Computed values

When orthorhombic Mo4W3Ta (#47) is calculated with r²SCAN+SOC, the calculated band gap is 0.00 eV. We ran HISS on Zn3PtSn8 (Pm-3m) and found that its calculated band gap is 0.00 eV. When tetragonal ZnAs2 (#98) (in the unit cell of CdAs2) is calculated with HSE06, the calculated band gap is 0.45 eV. When unstrained ZnAs2 (monoclinic, P21/c) is measured, the band gap is 1.05 eV (exciton optical spectroscopy). We ran HISS on tetragonal ZnLiPt (#107) and found that its calculated band gap is 0.00 eV. When cubic BiK2Rb (#225) is calculated with r2SCAN, the calculated band gap is 0.77 eV. We ran PBEsol on rhombohedral NiCoHfSi3 (#160) (+1% biaxial strain in (0001), no Poisson relaxation) and found that its calculated band gap is 0.00 eV. We ran r2SCAN on half-Heusler CoTiSb (biaxially strained by +1.6% in the (001) plane) and found that its calculated band gap is 1.07 eV. When monoclinic B2Si3GeP2 (#5) is calculated with r²SCAN+SOC, the calculated band gap is 0.59 eV. We ran r²SCAN+SOC on rhombohedral Al8Ti3Y (#160) and found that its calculated band gap is 0.00 eV. When cubic SnRu2Zr (#225) (biaxially strained by +1% in the (001) plane) is calculated with HSE06 (remark: doubtful), the calculated band gap is 0.35 eV. We ran r2SCAN on Mg3Hf3Cu3Zn2In (Imm2) and found that its calculated band gap is 0.00 eV. We ran HISS+SOC on rhombohedral AlGaIn6P8 (#160) and found that its calculated band gap is 1.75 eV. We ran SOGGA on tetragonal Al3Ni4Ru2Ge3 (#139) and found that its calculated band gap is 0.00 eV. We ran HSE06+D3(BJ) on orthorhombic ordered Zr1.5Ti1.5Te2 (#38) (uniaxially strained by +2% along [100]) and found that its calculated band gap is 0.00 eV. We ran GW (G0W0@PBE) on NaCl-type CsF (uniaxially strained by +1.6% along [001]) and found that its calculated band gap is 8.17 eV. Experiment gives unstrained CsF (Fm-3m) a band gap of 9.8 eV (single crystal, direct). We ran evGW@r²SCAN on Be2Zn2TeSe3 (Pm) and found that its calculated band gap is 3.09 eV. We ran M06-SX on ScBiO4 (C2/c) and found that its calculated band gap is 3.12 eV. We ran r2SCAN on Ga5P2As3 (R3m) and found that its calculated band gap is 1.36 eV. Measurements on GaAs0.6P0.4 (alloy, F-43m) find a band gap of 1.91 eV (300 K). When orthorhombic HgZn2CdSTe3 (#38) is calculated with HSE06, the calculated band gap is 0.93 eV. We ran HSE06 on tetragonal Ga2MgSe4 (#121) and found that its calculated band gap is 2.20 eV. As measured, Ga2MgSe4 (defect chalcopyrite-like, tetragonal, I-4) has a band gap of 2.96 eV (powder, 300 K, UV-Vis-NIR diffuse reflectance). When tetragonal Al2RbKO4 (#82) is calculated with MS1, the calculated band gap is 4.62 eV. We ran HSE06 on Ga2Al3As5 (Cm) and found that its calculated band gap is 2.08 eV. When hexagonal CoCN2 (#194) (-3% biaxial strain in (0001), no Poisson relaxation) is calculated with r²SCAN+rVV10, the calculated band gap is 0.00 eV. When SbS2 (C2) (on the lattice of AsS2) is calculated with DSH, the calculated band gap is 1.16 eV. We ran HSE06 on ZrWGe2Si2 (P4mm) and found that its calculated band gap is 0.00 eV. We ran HSE06 on rhombohedral Zn2Pb3S5 (#160) and found that its calculated band gap is 1.51 eV. We ran r²SCAN+D3(BJ) on monoclinic Sn2CdBa3O8 (#6) and found that its calculated band gap is 2.43 eV. We ran HISS on Si6GeCSn4 (C2) (+2.4% biaxial strain in the (001) plane, other dimensions held) (remark: doubtful) and found that its calculated band gap is 0.36 eV. When orthorhombic NiPdGeSi (#31) is calculated with HSE06, the calculated band gap is 0.00 eV. When orthorhombic Sc2Se3 (#71) (uniaxially strained by +0.5% along [010]) is calculated with HSE06, the calculated band gap is 1.50 eV. Experimentally, unstrained Sc2Se3 (Fddd) has a band gap of 2.13 eV. We ran mBEEF on trigonal Cu3RbSSe (#156) and found that its calculated band gap is 1.79 eV. We ran r²SCAN0 on orthorhombic Rb2SiP2 (#72) (in the unit cell of K2SiP2) and found that its calculated band gap is 2.91 eV.